{"compound": "Al5GaSbAs5", "space_group": "Pm", "method": "SevenNet-l3i5 (machine-learned potential)", "formation energy [eV/atom]": -0.41}
{"compound": "K4ZnP2", "space_group": "R-3m", "system": "neutral P vacancy, 28-atom cell", "method": "PBEsol+D3", "remark": "doubtful: the moment doesn't fit the electron count, so bands are partly filled on this k-mesh", "calculated widest gap near the Fermi level [eV]": 1.038, "calculated gap between filled and empty levels [eV]": 0.000}
{"compound": "Mg2SnO4", "space_group": "Pbam", "method": "HSE", "calculated band gap [eV]": 4.35}
{"compound": "Ta2NbN3", "space_group": "R32", "method": "r²SCAN", "formation energy [eV/atom]": -1.36}
{"compound": "vanadium(IV) selenide", "space_group": "P-3m1", "system": "2D sheet, 1 layer", "method": "DFT-LDA", "remark": "not the ground state", "work function [eV]": 5.28, "expt.": "VSe2 (P-3m1): work function 5 eV (film, 1 layer, 300 K, synchrotron photoemission)"}
{"compound": "Sb2BiBrI2", "space_group": "P21", "system": "(100) surface, 8.7 Å film", "method": "HSE06@PBE", "calculated smallest direct gap [eV]": 1.845}
{"compound": "Au2CuSn3", "space_group": "P-3m1", "system": "(10-10) surface, 3.7 Å film", "method": "GGA-PBE", "work function [eV]": 4.37}
{"compound": "Al2SrBaAs2", "space_group": "Pm", "system": "neutral strontium vacancy, 24-atom cell", "method": "PBE+D3", "calculated gap between filled and empty levels [eV]": 0.000}
{"compound": "θ-CuAl2", "space_group": "I4/mcm", "method": "GGA-PBE", "remark": "doubtful: the k-mesh, or the interpolation on it, may be too coarse", "lattice constant a [Å]": 6.080, "lattice constant c [Å]": 4.839, "shortest distance between two atoms [Å]": 2.420, "expt.": "a = 6.062, c = 4.89 Å (tetragonal)"}
{"compound": "rhombohedral tetraaluminium tricarbide", "system": "(11-20) surface, 6.6 Å film", "method": "B3LYP", "calculated smallest direct gap [eV]": 2.964}
{"compound": "AlGa2Sb3", "space_group": "Imm2", "system": "(100) surface, 4.4 Å film", "method": "HSE06@PBE", "electron affinity [eV]": 3.57}
{"compound": "Ga2Sc2YN5", "space_group": "R-3m", "system": "neutral hydrogen interstitial, 30-atom cell, from the pure elements", "method": "GGA-PBEsol", "formation energy [eV]": 0.87}
{"compound": "L11 CuNi", "method": "r²SCAN", "density of states within about 0.4 eV of the Fermi level [states/eV per atom]": 1.055}
{"compound": "MoCrCN", "space_group": "P3m1", "method": "GGA-PBE", "remark": "doubtful", "density of states within about 0.2 eV of the Fermi level [states/eV per atom]": 0.506, "mean Fermi velocity [10⁵ m/s]": 4.002, "shear modulus (Hill average) [GPa]": 226.6, "Young's modulus (Hill average) [GPa]": 555.8, "elastic constant C11 [GPa]": 569.9, "elastic constant C12 [GPa]": 195.0}
{"compound": "CuGaSeTe", "space_group": "I212121", "system": "P substituting for Se, 1 in 8", "method": "GGA-PBE", "calculated widest gap near the Fermi level [eV]": 0.247, "calculated gap between filled and empty levels [eV]": 0.000, "expt.": "CuGaSeTe (I-42d): band gap 1.5 eV (film, optical transmittance and reflectance)"}
{"compound": "GeSi2N4", "space_group": "Cc", "system": "neutral germanium vacancy, 28-atom cell, from the pure elements", "method": "GGA-PBEsol", "formation energy [eV]": 8.58}
{"compound": "Cd2MgSeTe2", "space_group": "P3m1", "method": "GGA-PBEsol", "formation energy [eV/atom]": -0.60}
{"compound": "MoTiTe4", "space_group": "P-6m2", "system": "vanadium atom occupying a titanium lattice site, 25% V", "method": "r²SCAN", "density of states within about 0.4 eV of the Fermi level [states/eV per atom]": 0.312, "spin polarisation near the Fermi level [%]": 30.26, "net spin moment of the cell [μB]": 1.705, "largest spin moment on one atom [μB]": 1.623}
{"compound": "MgLaSi", "space_group": "I41md", "system": "(110) surface, 7.7 Å film", "method": "GGA-PBEsol", "work function [eV]": 3.44}
{"compound": "SnGeS2Se2", "space_group": "C2/m", "system": "2D sheet, 1 layer", "method": "PBEsol+D3(BJ)", "calculated smallest direct gap [eV]": 0.327}
{"compound": "Sn2GeSi", "space_group": "R3m", "system": "neutral germanium on the tin site (next to 1 Ge and 3 Sn), 28-atom cell, from the pure elements", "method": "GGA-PBE", "formation energy [eV]": -0.22}
{"compound": "Zn2CdMgO4", "space_group": "P3m1", "system": "neutral interstitial magnesium, 32-atom cell", "method": "HSE06@PBE", "calculated gap between filled and empty levels [eV]": 0.881}
{"compound": "GaAlAsBi", "space_group": "R3m", "system": "(11-20) surface, 6.5 Å film", "method": "DFT-LDA", "remark": "doubtful", "density of states within about 0.2 eV of the Fermi level [states/eV per atom]": 0.110}
{"compound": "FeCoPtNi", "space_group": "P4mm", "system": "(110) surface, 3.7 Å film", "method": "DFT-LDA", "remark": "doubtful", "density of states within about 0.2 eV of the Fermi level [states/eV per atom]": 1.164, "largest spin moment on one atom [μB]": 2.833}
{"compound": "SnSi5C6", "space_group": "P3m1", "system": "phosphorus atom occupying a carbon lattice site (site 6 of 6), 5.56% P", "method": "GGA-PBE", "lattice constant a [Å]": 3.211, "lattice constant c [Å]": 15.84, "mean distance from the doped site to its 3 nearest neighbours [Å]": 2.224, "change in volume per atom [%]": 3.251}
{"compound": "BiSnSbTe4", "space_group": "R3m", "method": "DFT-LDA", "calculated gap between filled and empty levels [eV]": 0.174}
{"compound": "CuNa3K2Sb2", "space_group": "R3m", "method": "PBE0", "calculated band gap [eV]": 1.99}
{"compound": "hexagonal trisodium bismuthide", "space_group": "P63/mmc", "method": "GGA-PBEsol", "formation energy [eV/atom]": -0.38, "expt.": "formation enthalpy -180 kJ/mol (powder, experimental enthalpy quoted from thermochemical tables)"}
{"compound": "rubidium hexafluoroarsenate(V)", "space_group": "R-3", "system": "(11-20) surface, 7.6 Å film", "method": "GGA-PBEsol", "calculated smallest direct gap [eV]": 5.387}
{"compound": "BiSbSeTe2", "space_group": "Pm", "method": "PET-OMAD-S+D3(BJ) (machine-learned potential)", "bulk modulus [GPa]": 44}
{"compound": "MoW2Si6", "space_group": "C222", "system": "(001) surface, 6.6 Å film", "method": "GGA-PBE", "mean distance to the nearest neighbour [Å]": 2.532, "distance between the film's outermost nuclei [Å]": 4.557, "shortest distance between two atoms [Å]": 2.458}
{"compound": "AlIn2P2Sb", "space_group": "Imm2", "system": "(010) surface, 6.4 Å film", "method": "CHGNet 0.3.0 (machine-learned potential)", "surface energy [J/m2]": 0.24}